Computed values

MACE-MPA-0 (machine-learned potential) predicts that TaNbNi2 (Imma, no. 74) has a volume of 14.5 Å³ per atom.

r2SCAN meta-GGA gives Ba3La3YO9 (R3, no. 146) a volume of 19.1 Å³ per atom.

PET-OMat-S (machine-learned potential) predicts that Zr2CrTiMn2 (Cmcm, no. 63) has a volume of 15.6 Å³ per atom.

r2SCAN+D3(BJ)-ATM gives Rb2VCl4Br2 (I4/mmm) a volume of 28.0 Å³ per atom.

DFT (PBEsol) predicts that tricopper germanide (P6_3/mmc, no. 194) has a volume of 12.2 Å³ per atom.

PET-OMAD-S (machine-learned potential) predicts that YNb2Ru3 (P4/mmm) has a volume of 16.8 Å³ per atom.

DFT (PBEsol) predicts that La2Y3Pd2 (P-1, no. 2) has a volume of 27.0 Å³ per atom.

r2SCAN meta-GGA gives Ta2VO6 (P-31m, no. 162) a volume of 11.7 Å³ per atom. Measurements on Ta2VO6 (P42/mnm) find a volume of 11.05 Å³/atom (diffraction).